{"formula": "Sr2PbGeO6", "sg": "#225", "xc": "DFT (r2SCAN)", "ρ [g cm⁻³]": 7.061, "average nearest-neighbor distance [Å]": 2.105, "cell length a [Å]": 8.033, "average Ge-site bond length (6 nearest neighbors) [Å]": 1.891}
{"formula": "Cs2AgGaCl6", "sg": "#123", "xc": "DFT (PBEsol)", "ρ [g cm⁻³]": 4.122, "average nearest-neighbor distance [Å]": 2.662, "cell length a [Å]": 5.042, "lattice parameter c [Å]": 10.40, "average Ag-site bond length (4 nearest neighbors) [Å]": 2.521}
{"formula": "TiWAl2", "sg": "#65", "xc": "DFT (PBEsol)", "ρ [g cm⁻³]": 7.773, "average nearest-neighbor distance [Å]": 2.732, "cell length a [Å]": 5.464, "b [Å]": 8.177, "lattice parameter c [Å]": 2.732, "average W-site bond length (12 nearest neighbors) [Å]": 2.786}
{"formula": "TaHf2NbSi4", "sg": "#47", "xc": "DFT (PBEsol)", "ρ [g cm⁻³]": 9.539, "average nearest-neighbor distance [Å]": 2.624, "cell length a [Å]": 3.689, "b [Å]": 4.637, "lattice parameter c [Å]": 7.564, "average Ta-site bond length (4 nearest neighbors) [Å]": 2.605}
{"formula": "CsCl-type CoTi", "observed": "a = 2.986 Å (powder, X-ray diffraction)", "xc": "DFT (PBE)", "ρ [g cm⁻³]": 6.705, "average nearest-neighbor distance [Å]": 2.580, "cell length a [Å]": 2.979, "average Ti-site bond length (8 nearest neighbors) [Å]": 2.580}
{"formula": "cubic perovskite CsSnBr3", "case": "(001) biaxial strain, ε = +1.6%", "xc": "DFT (PBEsol)", "ρ [g cm⁻³]": 4.106, "average nearest-neighbor distance [Å]": 3.149, "shortest Cs–X distance (X in the first shell) [Å]": 4.113, "largest Cs–ligand distance in the first coordination shell [Å]": 4.154, "strain along the (001) plane normal [%]": -0.429}
{"formula": "GeSb2Se2Te2", "sg": "I-4m2", "xc": "DFT (r2SCAN)", "ρ [g cm⁻³]": 5.891, "average nearest-neighbor distance [Å]": 2.904, "cell length a [Å]": 5.874, "lattice parameter c [Å]": 11.91, "average Sb-site bond length (6 nearest neighbors) [Å]": 2.939}
{"formula": "Ge5SiN8", "sg": "#216", "case": "(001) biaxial strain, ε = -3%", "xc": "DFT (PBEsol)", "ρ [g cm⁻³]": 6.396, "average nearest-neighbor distance [Å]": 1.854, "shortest N–X distance (X in the first shell) [Å]": 1.791, "largest N–ligand distance in the first coordination shell [Å]": 2.044, "strain along the (001) plane normal [%]": 2.503}
{"formula": "Se", "sg": "Pmc21", "case": "at 1.5 GPa", "observed": "Se (hexagonal (metallic), P3121) at ambient pressure: density 4.79 g/cm³", "xc": "PBE+D3(BJ)", "ρ [g cm⁻³]": 6.059, "average nearest-neighbor distance [Å]": 2.587, "closest interatomic contact involving selenium [Å]": 2.587}
{"formula": "Ga3AsSb2", "sg": "Imm2", "xc": "DFT (PBEsol)", "ρ [g cm⁻³]": 5.509, "average nearest-neighbor distance [Å]": 2.521, "cell length a [Å]": 4.224, "b [Å]": 12.65, "lattice parameter c [Å]": 5.951, "average Ga-site bond length (4 nearest neighbors) [Å]": 2.584}
{"formula": "Cd2Zn2S3Se", "sg": "#156", "xc": "DFT (PBE)", "ρ [g cm⁻³]": 4.598, "average nearest-neighbor distance [Å]": 2.461, "cell length a [Å]": 4.066, "lattice parameter c [Å]": 13.39, "average Cd-site bond length (4 nearest neighbors) [Å]": 2.542}
{"formula": "Nb2CN", "sg": "Pmmm", "case": "P4/mmm order", "xc": "DFT (PBEsol)", "ρ [g cm⁻³]": 8.184, "average nearest-neighbor distance [Å]": 2.205}
{"formula": "Ti2Sn2S7Se", "sg": "#156", "xc": "rev-vdW-DF2", "ρ [g cm⁻³]": 4.112, "average nearest-neighbor distance [Å]": 2.523, "cell length a [Å]": 3.572, "lattice parameter c [Å]": 23.26, "average Ti-site bond length (6 nearest neighbors) [Å]": 2.465}
{"formula": "K2MnS2", "sg": "#72", "observed": "a = 6.932, b = 12.636, c = 6.179 Å (diffraction, on the paper's own axes)", "xc": "DFT (r2SCAN)", "remark": "not the ground state", "ρ [g cm⁻³]": 2.400, "average nearest-neighbor distance [Å]": 2.732, "cell length a [Å]": 6.872, "b [Å]": 12.66, "lattice parameter c [Å]": 6.272, "average K-site bond length (10 nearest neighbors) [Å]": 3.455}
{"formula": "Li2InPb", "sg": "#225", "case": "(001) biaxial strain, ε = +1%", "xc": "DFT (r2SCAN)", "ρ [g cm⁻³]": 6.745, "average nearest-neighbor distance [Å]": 2.995, "shortest Pb–X distance (X in the first shell) [Å]": 2.995, "largest Pb–ligand distance in the first coordination shell [Å]": 2.995, "strain along the (001) plane normal [%]": -1.089}
{"formula": "InBN2", "sg": "#156", "xc": "DFT (LDA)", "ρ [g cm⁻³]": 6.305, "average nearest-neighbor distance [Å]": 1.728, "cell length a [Å]": 3.008, "lattice parameter c [Å]": 10.33, "average B-site bond length (4 nearest neighbors) [Å]": 1.732}